DFT results

1. sodium iron arsenide [P4/nmm, #129], (001) surface plane: r²SCAN ionization energy 1.8 eV
2. ScTi3Mn8 [R3m]: r²SCAN largest atomic moment 2.94 μB, magnetisation 0.49 T, size of the spin polarisation at Fermi level 20 %
3. CaMn2GeN4 [P1, #1]: r²SCAN density 5.11 g/cm³, energy above competing phases 71 meV/atom, cohesive energy 4.57 eV/atom, states at Fermi level 0.13 per eV per atom
4. Al4Ge3 [R-3m, #166]: r²SCAN density 3.54 g/cm³, energy above competing phases 84 meV/atom, cohesive energy 3.63 eV/atom, states at Fermi level 0.19 per eV per atom
5. PdPt2Au [Pmmn, #59]: r²SCAN formation energy 0.0 eV/atom
6. ZnBeAlSi2BN6 [P1, #1]: DD-RSH-CAM with spin-orbit coupling calculated band gap 6.7 eV
7. Ta2WNi9 [I4/mmm, #139], (118) surface plane, treated as non-magnetic: r²SCAN surface energy 2.8 J/m2
8. iron sesquioxide [C2/m, #12]: r²SCAN+U+rVV10 volume 11 Å³/atom; vs experiment: Fe2O3 (R-3c): volume = 10.04 Å³/atom (diffraction)
9. molybdenum(IV) oxybromide [C2/m, #12]: r²SCAN+U+rVV10 calculated band gap 1.5 eV
10. aluminium arsenate [P-62c, #190]: HSE calculated least direct gap 5.82 eV
11. Au2WSiTe5 [P-1]: r²SCAN+rVV10 volume 28 Å³/atom
12. Ca2OsH6 [Fm-3m, #225]: r²SCAN density 4.89 g/cm³, energy above competing phases -257 meV/atom, cohesive energy 3.63 eV/atom
13. NiPdF4 [P2_1/c, #14]: r²SCAN volume 11 Å³/atom
14. Sn3Sb2Se3 [Pm-3m]: r²SCAN+rVV10 bulk modulus 59 GPa
15. Ti5GeSb2 [I4/mcm, #140]: r²SCAN net magnetic moment 0.0 μB/atom
16. Gd3In5O12 [P-3m1]: r²SCAN density 7.22 g/cm³, energy above competing phases 48 meV/atom, cohesive energy 5.42 eV/atom
17. CrSi3 [P-1, #2]: r²SCAN volume 13 Å³/atom
18. FeSiN2 [Pna21]: r²SCAN bulk modulus 205 GPa
19. YGeN2 [Pmm2, #25]: r²SCAN net magnetic moment 0.0 μB/atom
20. AlVO3 [R3c, #161]: r²SCAN+U largest atomic moment 1.56 μB, magnetisation 0.50 T, lead of parallel spins over the best other order 8 meV per magnetic atom
21. TiRu3O6 [P6/mmm, #191]: r²SCAN+U (remark: the magnetic order is undecided) net magnetic moment 0.0 μB/atom
22. Sc7Zr2S11 [P-1, #2]: r²SCAN+rVV10 formation energy -2.1 eV/atom
23. Mn4Rh3Pt [P4/mmm, #123]: r²SCAN largest atomic moment 3.79 μB, magnetisation 0.00 T, size of the spin polarisation at Fermi level 0.00 %, lead of parallel spins over the best other order -14 meV per magnetic atom
24. TaNb3Mn8Sn4 [Pm-3m], (110) surface: r²SCAN surface energy 1.4 J/m2
25. V2CuSn [P21/m]: r²SCAN (remark: the magnetic order is undecided) largest atomic moment 1.69 μB, magnetisation 0.00 T, size of the spin polarisation at Fermi level 0.00 %
26. GdY3RuCl5 [P1, #1]: r²SCAN+U formation energy -1.8 eV/atom
27. Zr2TaFe6 [P-3m1, #164]: r²SCAN shear modulus 91 GPa, Young's modulus 228 GPa
28. TiMo6Mn [R-3m]: r²SCAN bulk modulus 215 GPa
29. (NH4)3NaLiAl7SnF30 [P1, #1]: HSE net magnetic moment 0.0 μB/atom
30. Ti2Ni3As4 [P-6m2, #187]: r²SCAN+rVV10 formation energy -0.6 eV/atom
31. MgMn2Rh2P4 [P2_1/m, #11]: r²SCAN+rVV10 formation energy -0.6 eV/atom
32. Y2Mg3P4 [P2/m, #10]: r²SCAN calculated least direct gap 0.40 eV